DFT results

Calculations on the (0001) surface of gallium aluminum oxide GaAlO3 (space group R-3) (slab thickness = 17.9 Å) with PBE yield an E_vac − E_VBM of 6.54 eV.
With PBEsol, we obtain for a Co substitutional in fcc Cu (1 out of 27) a lattice constant a of 3.567 angstrom, a mean distance between the dopant and its 12 nearest neighbours of 2.510 angstrom and a ΔV_atom/V_atom of -0.325 %.
Calculations on cubic Na2WO4 with PBEsol+U yield a direction-averaged optical dielectric constant of 2.859, a directionally averaged long-wavelength refractive index of 1.691 and a birefringence (ne − no) of 0.000. In the lab, it shows a refractive index of 1.679 (powder, at 589 nm, grain immersion).
With optB88-vdW, we obtain for a (11-20)-oriented WC-type CrC surface (slab thickness = 5.3 Å) (remark: doubtful: it includes the strain energy of another functional's geometry) a surface energy γ of 3.88 J m⁻².
Calculations on BiSbSTe2 (space group R3m) with MACE-MPA-0+D3(BJ) (machine-learned potential) yield an elastic stiffness coefficient c44 of 26.80 GPa and a ν_VRH of 0.316.
Calculations on the (001) surface of Ti2Ag (space group I4/mmm) (5.9 Å film) with LDA (VWN) yield a mean density of states in a window of roughly ±0.2 eV centred on EF of 2.084 states/eV per atom.
With r2SCAN+rVV10, we obtain for a neutral Cd vacancy defect (site 4 of 6) in Cd6SSe5 (space group Cm) (24 atoms per supercell) (remark: doubtful: the moment doesn't fit the electron count, so bands are partly filled on this k-mesh) a calculated widest gap in the density of states around EF of 1.075 eV and a calculated electronic gap between occupied and empty levels of 0.000 eV.
Calculations on a (11-20)-oriented ordered In0.5Ga0.5N surface (space group R3m) (slab thickness = 10.2 Å) with PBE yield an E_vac − E_CBM of 4.66 eV.
Calculations on a (010)-oriented ordered Cd0.5Zn0.5O surface (space group Cm) (slab thickness = 5.1 Å) with LDA yield an E_vac − E_VBM of 6.07 eV.
With PBEsol, we obtain for a (110)-oriented TaMo2SbN2 surface (space group P4mm) (slab thickness = 6.5 Å) a workfunction of 4.58 eV.
Calculations on the (11-20) surface of MgCd2S2Se (space group P3m1) (8.4 Å film) with PBEsol+D3 yield an E_vac − E_CBM of 3.97 eV.
Calculations on a two-dimensional crystal of BiVS2Se2 (space group Pm) (thickness of 2 layers) with vdW-DF-C09 yield a workfunction of 5.57 eV.
With PBEsol, we obtain for a neutral interstitial O atom in ordered AlAs0.5P0.5 (space group P-4m2) (32 atoms per supercell) a maximum atomic displacement in the host lattice of 0.437 angstrom.
Calculations on a neutral Mn vacancy defect (10-fold site) in magnesium manganese nitride Mg2Mn2N (space group P4/mmm) (30-atom cell, chemical potentials of the pure elements) with SevenNet-l3i5 (machine-learned potential) (remark: not the ground state) yield a defect formation enthalpy ΔHf of 1.05 eV.
With vdW-DF-C09, we obtain for the (001) surface of ZrTiSi4 (space group P2/c) (4.3 Å film) a calculated band gap of 0.00 eV.
With r2SCAN, we obtain for the (001) surface of tantalum titanium carbide Ta2TiC3 (space group I4/mmm) (slab thickness = 13.2 Å) a calculated band gap of 0.00 eV.
Calculations on a two-dimensional crystal of WMo2S2Se4 (space group Cm) (thickness of 2 layers) with HSE06@PBE (remark: doubtful) yield an E_vac − E_CBM of 3.52 eV.
With PBEsol, we obtain for a (100)-oriented orthorhombic PtGe surface (slab thickness = 11.5 Å) a surface energy γ of 1.55 J m⁻².
With PBEsol, we obtain for P substituting for Se in Sn3SeTe2 (space group P-3m1) (under -0.75% of biaxial strain in the (0001) plane ({111} on the underlying cubic axes), 1 in 4) a lattice constant a of 4.341 angstrom, a lattice parameter c of 10.62 angstrom, a mean distance between the dopant and its 6 nearest neighbours of 2.858 angstrom and a ΔV_atom/V_atom of -1.172 %.
Calculations on the (010) surface of indium telluride InTe (space group C2/m) (slab thickness = 8.9 Å) with PBE+D3(BJ) (remark: doubtful: it includes the strain energy of another functional's geometry) yield a surface energy γ of 0.43 J m⁻².
Calculations on a two-dimensional crystal of chromium chloride CrCl3 with PBE yield an E_vac − E_CBM of 4.55 eV.
Calculations on a (11-20)-oriented ferroelectric LiTaO3 surface (slab thickness = 5.2 Å) with PBE yield an E_vac − E_VBM of 6.32 eV.
With PBEsol, we obtain for a (100) thin film of barium magnesium germanide BaMgGe (thickness ≈ 12 Å, In substituted for the outermost Mg) a calculated band gap of 0.00 eV.
With LDA, we obtain for a (100)-oriented ZrSiS surface (space group P4/nmm) (slab thickness = 8.8 Å) a mean distance to the closest neighbouring atom of 2.530 angstrom, a film thickness (nucleus to nucleus) of 7.151 angstrom and a separation of the closest pair of atoms of 2.442 angstrom.
With r2SCAN, we obtain for a (010)-oriented ordered Ta0.5Nb0.5C surface (space group R-3m) (slab thickness = 9.4 Å) a workfunction of 3.83 eV.
Calculations on a (010)-oriented Ga3P2As surface (space group Imm2) (slab thickness = 5.8 Å) with PBEsol yield an E_vac − E_VBM of 5.12 eV.
Calculations on a neutral Na vacancy defect in intermetallic Na2MgSn (space group P63/mmc) (in-plane strain: +1.5% biaxial, plane: (0001), cell size: 32 atoms, μi = μi(pure element)) with MACE-MPA-0 (machine-learned potential) yield a defect formation enthalpy ΔHf of 0.65 eV.
With r2SCAN+D3(BJ)-ATM, we obtain for Mg3ZnSnSiO8 (space group R3m) a direction-averaged optical dielectric constant of 3.391, a directionally averaged long-wavelength refractive index of 1.841 and a birefringence (ne − no) of -0.028.
With PBE, we obtain for N substituting for O (10-fold site) in HfZrO4 (space group P-4m2) (3.12% N) a cell spin magnetic moment of 1 μ_B and a maximum spin magnetic moment on a single atom of 0.511 μ_B.
Calculations on the (010) surface of strontium tin sulfide SrSnS3 (space group Pnma) (slab thickness = 3.9 Å) with HSE06@PBE yield a calculated lowest direct bandgap of 3.738 eV.
With PET-MAD-S 1.6 (machine-learned potential), we obtain for InGa3Al2P2As4 (space group P1) a formation energy of -0.50 eV/atom.
Calculations on a neutral O vacancy defect in rutile TiO2 (24-atom supercell, O-rich conditions) with MACE-MPA-0+D3(BJ) (machine-learned potential) yield a defect formation enthalpy ΔHf of 4.93 eV.